Calculated properties

CaAsH (R3m, rhombohedral)
functional: SCAN+rVV10
volume: 19 Å³/atom

SnSeS (P-3m1, trigonal), periodic 4/4 multilayer
functional: rVV10
volume: 25 Å³/atom

Ti4Ga2GeC (P-6m2, hexagonal), periodic 2/2 multilayer
functional: DFT (PBEsol)
volume: 15 Å³/atom

lanthanum iron palladium antimonide (LaFePdSb2) (P4/nmm, tetragonal)
functional: DFT (PBEsol)
volume: 21 Å³/atom

zircon-type titanium orthosilicate
functional: rigid-ion Morse (force field)
remark: doubtful: it relaxed to a cell whose proportions differ from the given one's by over 8%
volume: 10 Å³/atom

MnNi5 intermetallic (Amm2, orthorhombic)
functional: MACE-MPA-0 (machine-learned potential)
volume: 11 Å³/atom

2H-aluminum nitride
functional: r²SCAN+D4
volume: 10 Å³/atom
experiment: volume = 10.43 Å³/atom (diffraction)

Hf3Zr3Ge2N (P31m, trigonal), periodic 1/1 multilayer
functional: r2SCAN meta-GGA
volume: 20 Å³/atom

niobium iridium silicide (NbIrSi) (F-43m, cubic)
functional: DFT-LDA
volume: 17 Å³/atom
experiment: NbIrSi (Pnma): volume = 14.76 Å³/atom (diffraction)

ordered ZnSe0.5S0.5 (P3m1, trigonal), periodic 4/4 multilayer
functional: SevenNet-0 (machine-learned potential)
volume: 22 Å³/atom

Zr4MnFeZn2 (P4/mmm), 1 + 1 superlattice
functional: MS1
volume: 17 Å³/atom

PdAg2Au2 intermetallic (Pmmm, orthorhombic), periodic 1/1 multilayer
functional: EAM (force field)
volume: 16 Å³/atom

Sc4Ag2MgCu intermetallic (Amm2, orthorhombic), periodic 1/1 multilayer
functional: DFT (PBEsol)
volume: 19 Å³/atom

ordered Cu2Sn0.5Ge0.5STe2 (Pmm2, orthorhombic), periodic 1/1 multilayer
functional: PET-OMat-S (machine-learned potential)
volume: 25 Å³/atom

chalcopyrite cadmium silicon arsenide
functional: r2SCAN meta-GGA
volume: 24 Å³/atom

Co2Cu2NiAg intermetallic (Cm, monoclinic), periodic 2/2 multilayer
functional: PET-OMat-S (machine-learned potential)
volume: 12 Å³/atom